Calculated properties

Compound  Space group  System  Method  Result  lab value
C2CsPdRb  P3m1, No. 156  -  PBEsol  G_Hill 13.53 GPa; aggregate Young's modulus Y (VRH) 35.81 GPa; highest Gamma-point phonon wavenumber of the calculated cell 1828 cm-1; mixing enthalpy with respect to P-3m1 Rb2PdC2 and P-3m1 Cs2PdC2 5.988 meV/atom; Poisson's ratio (Voigt–Reuss–Hill average) 0.323  -
2H-SZn  -  -  WC  G_Hill 32.74 GPa; aggregate Young's modulus Y (VRH) 87.88 GPa; C11 135.3 GPa; C12 74.76 GPa; C13 62.07 GPa  shear modulus = 33.3 GPa (single crystal), Young's modulus = 87.3 GPa (single crystal), C11 = 122 GPa (single crystal, ultrasonic), C12 = 59 GPa (single crystal, ultrasonic), C13 = 46 GPa (single crystal, ultrasonic)
BN  P-6m2, No. 187  -  rev-vdW-DF2  G_Hill 95.14 GPa; aggregate Young's modulus Y (VRH) 232.2 GPa; C11 882.2 GPa; C12 199.7 GPa; C13 -0.51 GPa  BN (cubic, F-43m): shear modulus = 405 GPa (polycrystal, 298 K); BN (hexagonal, P63/mmc): Young's modulus = 85.5 GPa (ceramic, 298 K, hot-pressed, parallel to pressing direction)
GeLi2Zn  F-43m, No. 216  -  PBEsol  G_Hill 44.05 GPa; aggregate Young's modulus Y (VRH) 104.2 GPa; C11 87.03 GPa; C12 38.60 GPa; C44 65.72 GPa; Poisson's ratio (Voigt–Reuss–Hill average) 0.183  -
rocksalt HK  -  -  PBEsol  G_Hill 11.13 GPa; aggregate Young's modulus Y (VRH) 26.70 GPa; C11 32.12 GPa; C12 6.13 GPa; C44 10.04 GPa; Poisson's ratio (Voigt–Reuss–Hill average) 0.199  -
W3Mo  P4/mmm  -  CHGNet 0.3.0 (machine-learned potential)  G_Hill 57.66 GPa; aggregate Young's modulus Y (VRH) 162.9 GPa; C11 393.7 GPa; C12 262.8 GPa; C13 277.1 GPa; C33 365.3 GPa  -
K4ClF3  Pm-3m  -  PET-OMAD-S (machine-learned potential)  G_Hill 14.17 GPa; aggregate Young's modulus Y (VRH) 35.44 GPa; highest Gamma-point phonon wavenumber of the calculated cell 274.1 cm-1; mixing enthalpy with respect to Fm-3m KCl and Fm-3m KF 94.37 meV/atom; Poisson's ratio (Voigt–Reuss–Hill average) 0.251; polycrystalline longitudinal elastic wave velocity vl 4.318 km/s  -
NaTlSe2  R-3m  -  PBEsol  G_Hill 17.62 GPa; aggregate Young's modulus Y (VRH) 45.67 GPa; C11 66.03 GPa; C12 35.27 GPa; C13 21.79 GPa  -
vacancy-ordered double perovskite Cl6Cs2Pt  Fm-3m, No. 225  -  PET-MAD-S 1.6 (machine-learned potential)  G_Hill 6.95 GPa; aggregate Young's modulus Y (VRH) 17.34 GPa; C11 18.26 GPa; C12 8.01 GPa; C44 8.53 GPa; Poisson's ratio (Voigt–Reuss–Hill average) 0.247  -
Cu3Au-type Pd3Sn  -  -  PBEsol  G_Hill 67.36 GPa; aggregate Young's modulus Y (VRH) 179.6 GPa; C11 246.2 GPa; C12 145.7 GPa; C44 81.94 GPa; Poisson's ratio (Voigt–Reuss–Hill average) 0.333  -
cooperite (PtS)  -  at p = 7.5 GPa  PET-OMAD-S (machine-learned potential)  G_Hill 27.10 GPa; aggregate Young's modulus Y (VRH) 77.26 GPa; C11 212.2 GPa; C12 99.52 GPa; C13 182.7 GPa; C33 387.8 GPa  -
MoTa2C3  P-3m1  -  PET-OMat-S (machine-learned potential)  G_Hill 169.2 GPa; aggregate Young's modulus Y (VRH) 430.4 GPa; C11 524.3 GPa; C12 186.3 GPa; C13 232.5 GPa; C33 480.9 GPa  -